Calculated properties

rhombohedral HfMg₂GeO₆ (R3) by SCAN -> calculated band gap 4.72 eV
monoclinic TiHfTe₃ (P2₁/m) by PET-OMat-S (machine-learned potential) -> Hill shear modulus 28.77 GPa, isotropic Young's modulus in the Voigt–Reuss–Hill (VRH) scheme 71.36 GPa, largest normal-mode wavenumber at the simulation cell's Brillouin-zone center 266.2 cm⁻¹, Poisson's ratio (Voigt–Reuss–Hill average) 0.240, speed of sound (longitudinal, polycrystalline) 3.317 km s⁻¹, transverse wave speed c_T in a polycrystalline solid 1.940 km s⁻¹
tetragonal CoGdC (P4₂/mmc), nitrogen substitutional on carbon, 1 out of 8 by DFT-PBEsol -> unit cell dimension a 3.575 Å, unit-cell edge length c 6.960 Å, average bond length at the dopant site (2 nearest neighbors) 1.814 Å, ΔV/V (per-atom volumes) -0.718 %
Mg2AgGaSe4 (I-42m) by PET-OMat-S (machine-learned potential) -> elastic tensor component C44 22.28 GPa, Poisson's ratio (Voigt–Reuss–Hill average) 0.350, speed of sound (longitudinal, polycrystalline) 3.966 km s⁻¹, transverse wave speed c_T in a polycrystalline solid 1.907 km s⁻¹, Θ_D (elastic) 214.5 K
orthorhombic Sn₄Ga₃MgSr₂ (C222), bismuth substitutional on tin (site 1 of 3), 1 out of 12 by vdW-DF-cx (remark: doubtful: it includes the strain energy of another functional's geometry) -> substitution energy E_sub 0.25 eV
rhombohedral Sc₂MgGeO₆ (R3), neutral magnesium on the scandium site (site 1 of 2), 40 atoms per supercell, pure elements as reference by DFT (r2SCAN) -> formation energy 5.06 eV
PbSnSeTe (P2/m), neutral Pb-on-Sn antisite, 32-atom cell, from the pure elements by PET-MAD-S 1.6 (machine-learned potential) -> formation energy -0.63 eV
MgZnS2 (Pnma), (010) surface, 3.7 Å film by HISS (remark: doubtful: the cells may differ in a second way, such as a distortion that only some of them made, so their differences needn't come from the stated change) -> calculated band gap 4.80 eV
tetragonal Ga₄PAs₂Sb (P4̄m2), neutral gallium-site vacancy (next to 2 As and 2 Sb), 32 atoms per supercell, pure elements as reference by DFT-PBEsol (remark: doubtful) -> formation energy 1.83 eV
cubic SnCu₄Sc (F4̄3m), lithium substitutional on copper, 1 out of 16 by SevenNet-l3i5 (machine-learned potential) -> substitution energy E_sub -0.15 eV
orthorhombic CdPb₃S₄ (Imm2), indium substitutional on lead (5-fold site), 1 out of 9 by rev-vdW-DF2 (remark: doubtful: the moment doesn't fit the electron count, so bands are partly filled on this k-mesh) -> calculated widest gap in the density of states around E_F 0.508 eV, calculated E_gap (HOMO-LUMO) 0.000 eV
HfZr3CN3 (P4mm) by r2SCAN+SOC -> density of states within about 0.2 eV of the Fermi energy 0.288 states/eV per atom
Ag7Al3 (P-1) by DFT-PBEsol -> density of states within about 0.4 eV of the Fermi energy 0.261 states/eV per atom
tetragonal Al₅Mn₂Y (I4/mmm), neutral aluminum-site vacancy (13-fold site), cell size N_atoms = 32 by r2SCAN+rVV10 -> density of states within about 0.4 eV of the Fermi energy 0.458 states/eV per atom, spin polarisation in the vicinity of the Fermi level -25.05 %, total magnetization of the cell 26.07 μB, max. atomic spin moment m_s 3.563 μB
VSi2 (I4/mmm), Pb substituting for Si, 1 in 18 by DFT (r2SCAN) -> density of states within about 0.4 eV of the Fermi energy 0.419 states/eV per atom
orthorhombic PdRh₄ (Immm) by DFT (LDA) -> calculated band gap 0.00 eV
monoclinic Al₂B₄AsP₃Sb₂ (Cm) by DFT-PBEsol -> empirically predicted hardness H_V 11.06 GPa, speed of sound (longitudinal, polycrystalline) 6.977 km s⁻¹, transverse wave speed c_T in a polycrystalline solid 4.199 km s⁻¹, Θ_D (elastic) 538.3 K
triclinic Ga₂In₂Sr₃BaO₁₀ (P1) by MACE-MPA-0 (machine-learned potential) -> Hill shear modulus 45.88 GPa, isotropic Young's modulus in the Voigt–Reuss–Hill (VRH) scheme 118.4 GPa, largest normal-mode wavenumber at the simulation cell's Brillouin-zone center 652.7 cm⁻¹, enthalpy of mixing ΔH_mix from the Ima2 end members Ba₂InGaO₅ and Sr₂InGaO₅ 2.000 meV/atom, Poisson's ratio (Voigt–Reuss–Hill average) 0.290, speed of sound (longitudinal, polycrystalline) 5.295 km s⁻¹
Ca2MgRh3 (P63/mmc), (10-10) surface, 14.2 Å film by hybrid DFT (HSE06) -> density of states within about 0.2 eV of the Fermi energy 0.508 states/eV per atom
Na3VBr6 (C2), (100) surface, 6.7 Å film by hybrid DFT (HSE06) -> magnetization M 0.20 μ_B/atom
hexagonal Al₆ZrSc₂ (101̄0) (P6/mmm), 19.9 Å slab by optB86b-vdW -> workfunction 4.41 eV
cubic Ru₆Nb₂B (Fm3̄m) by DFT (r2SCAN) -> density of states within about 0.2 eV of the Fermi energy 0.607 states/eV per atom
tetragonal La₂Sb (101) (P4/nmm), 12.3 Å slab by r2SCAN+SOC (remark: doubtful: it includes the strain energy of another functional's geometry) -> surface formation energy 0.97 J/m²
tetragonal AgPd₅Sc₄ (110) (P4/mmm), 7.0 Å slab by hybrid DFT (HSE06) -> calculated band gap 0.00 eV
rhombohedral ordered GaSe₀.₅S₀.₅ (R3m), freestanding sheet, thickness of 3 layers by HSE06@PBE (remark: doubtful) -> EA 4.08 eV
tetragonal NiRbC₂N₂Cl (I4/mmm), neutral chlorine on the nitrogen site, 28 atoms per supercell, pure elements as reference by OFR2 (remark: doubtful: it includes the strain energy of another functional's geometry) -> formation energy 4.89 eV
shortite Ca₂Na₂C₃O₉, chlorine substitutional on oxygen (site 3 of 4), x_Cl = 11.1% by r2SCAN+D3(BJ) -> calculated widest gap in the density of states around E_F 2.224 eV, calculated E_gap (HOMO-LUMO) 2.224 eV [measured: undoped Ca2Na2C3O9 (Amm2): optical gap 6.05 eV (powder, UV cutoff edge in diffuse reflectance)]
tetragonal SnBe₂SiAs₄ (I4̄), bismuth substitutional on arsenic, x_Bi = 25% by hybrid DFT (HSE06) -> unit cell dimension a 5.626 Å, unit-cell edge length c 11.26 Å, average bond length at the dopant site (4 nearest neighbors) 2.606 Å, ΔV/V (per-atom volumes) 8.967 %
monoclinic Nb₇TaAs₃P₅ (C2), neutral phosphorus-site vacancy (site 1 of 3), cell size N_atoms = 32 by optB88-vdW -> calculated E_gap (HOMO-LUMO) 0.000 eV
Na2ScAgCl6 (R3), neutral Cl vacancy (site 1 of 2), 30-atom cell, from the pure elements by PET-OMat-S+D3(BJ) (machine-learned potential) -> formation energy 3.90 eV
hexagonal Al₆Au₃Sr₂ (101̄0) (P6̄2m), 20.6 Å slab by SG4 (remark: doubtful: it includes the strain energy of another functional's geometry) -> surface formation energy 1.06 J/m²
Cu2InAlS2Se2 (P1) by DFT (r2SCAN) -> unit cell dimension a 5.549 Å, b-axis lattice constant 5.552 Å, unit-cell edge length c 6.768 Å